Simulation summary

* monoclinic chromous fluoride (CrF$_2$) (P2$_1$/c, monoclinic), double counting: following, kelvin: 600: PBEsol+DMFT at 600 K smaller of the magnetic-ion shares of the valence and conduction band edge states in DMFT, taken as 0 when no gap exists or a wide band sets it 92 %
* cubic Tl$_3$TaS$_4$ (I-43m, cubic): r²SCAN+rVV10 incompressibility 28 GPa
* KCuTe2 (Cccm): r2SCAN meta-GGA formation energy from the elements -0.5 eV atom⁻¹
* triclinic PbTeS$_{11}$ (P1, triclinic): DFT (PBE) calculated VBM–CBM gap 2.0 eV
* hexagonal LiMgBi (P6$_3$mc, hexagonal): r²SCAN+rVV10 calculated VBM–CBM gap 0.7 eV [lab value: LiMgBi (antifluorite type, F-43m): band gap 0.4 eV]
* rhombohedral LiMn$_2$Cr$_3$O$_8$ (R3m, rhombohedral): r²SCAN+U formation energy from the elements -2.3 eV atom⁻¹
* tetragonal BaLu$_2$ZnO$_5$ (P4mm, tetragonal): r²SCANh calculated minimum direct energy gap 3.73 eV, crystallographic density D$_x$ 8.25 g cm⁻³, energy above the lowest-energy combination of other phases 100 meV/atom
* Mn4Ni4PtGa (R-3m): PBE with spin-orbit coupling in second variation MAE per unit volume K (PBE) -1.83 MJ/m³, E$_{MCA}$ per magnetic atom from DFT-PBE -0.163 meV, μ$_{orb}$(PBE) of the highest-moment atom 0.018 Bohr magnetons
* Ag3Zn2Cl10 (R-3): r²SCAN+rVV10 average volume per atom 29 Å^3/atom
* tetragonal U$_3$Fe$_2$C$_5$ (I4/mmm, tetragonal): r2SCAN meta-GGA formation energy from the elements -0.2 eV atom⁻¹
* MnO (P42/mnm): r²SCAN+U+rVV10 average volume per atom 14 Å^3/atom [lab value: MnO (Fm-3m): volume 10.99 Å³/atom (diffraction)]
* monoclinic CsAl$_2$F$_7$ (P2/c, monoclinic): r²SCAN+rVV10 net magnetic moment μ 0.0 μ_B/atom
* orthorhombic AgBI$_4$ (Aea2, orthorhombic): HSE06 hybrid DFT calculated VBM–CBM gap 3.4 eV
* tetragonal copper monoxide (CuO) (P4$_2$/mmc, tetragonal): r2SCAN meta-GGA current spin polarization along the optimal direction 0.0 %, largest altermagnetic splitting between spin-up and spin-down bands 0.00 eV, avg. altermagnetic splitting ΔE$_{avg}$ 0.000 eV, energy of the lowest non-altermagnetic order relative to the lowest altermagnetic order -15.4 meV per magnetic atom
* silver subfluoride (Ag$_2$F) (P-3m1, trigonal): HSE06 hybrid DFT average volume per atom 15 Å^3/atom [lab value: volume 14.56 Å³/atom (diffraction)]
* MnFeSiN3 (P21): a test of r²SCAN's magnetic order (no splitting calculated) mean AM spin splitting at the HSE06 level 0.000 eV
* tetragonal KMg$_2$Mn$_2$As$_3$ (P4mm, tetragonal): r2SCAN meta-GGA crystallographic density D$_x$ 3.68 g cm⁻³, energy above the lowest-energy combination of other phases 28 meV/atom, crystal binding energy relative to isolated atoms 3.08 eV atom⁻¹
* Ba2ZnAs2 (Ibam): r²SCANh formation energy from the elements -1.2 eV atom⁻¹
* monoclinic Sc$_2$TcO$_5$ (C2/m, monoclinic): r2SCAN meta-GGA largest local moment 1.15 Bohr magnetons, magnetisation μ$_{0M}$ 0.00 T, lowest energy among non-FM spin configurations, referenced to FM -231 meV per magnetic atom
* tetragonal Rb$_3$Mn$_2$Br$_7$ (I4/mmm, tetragonal): r²SCAN+U calculated VBM–CBM gap 3.8 eV
* hexagonal Ti$_3$Ni$_3$AlSi$_2$ (P-62m, hexagonal): r2SCAN meta-GGA crystallographic density D$_x$ 5.59 g cm⁻³, crystal binding energy relative to isolated atoms 5.29 eV atom⁻¹, density of states at the Fermi energy 0.62 per eV per atom
* hexagonal Mg$_5$B$_{14}$ (P6/mmm, hexagonal): DFT (PBE) net magnetic moment μ 0.0 μ_B/atom
* CaYRu2O6 (Amm2): r2SCAN meta-GGA formation energy from the elements -2.3 eV atom⁻¹
* tetragonal UAsS (P4/nmm, tetragonal): DFT (PBEsol) crystallographic density D$_x$ 10.01 g cm⁻³, density of states at the Fermi energy 1.90 per eV per atom [lab value: density 9.326 g/cm³ (PbFCl type, X-ray diffraction)]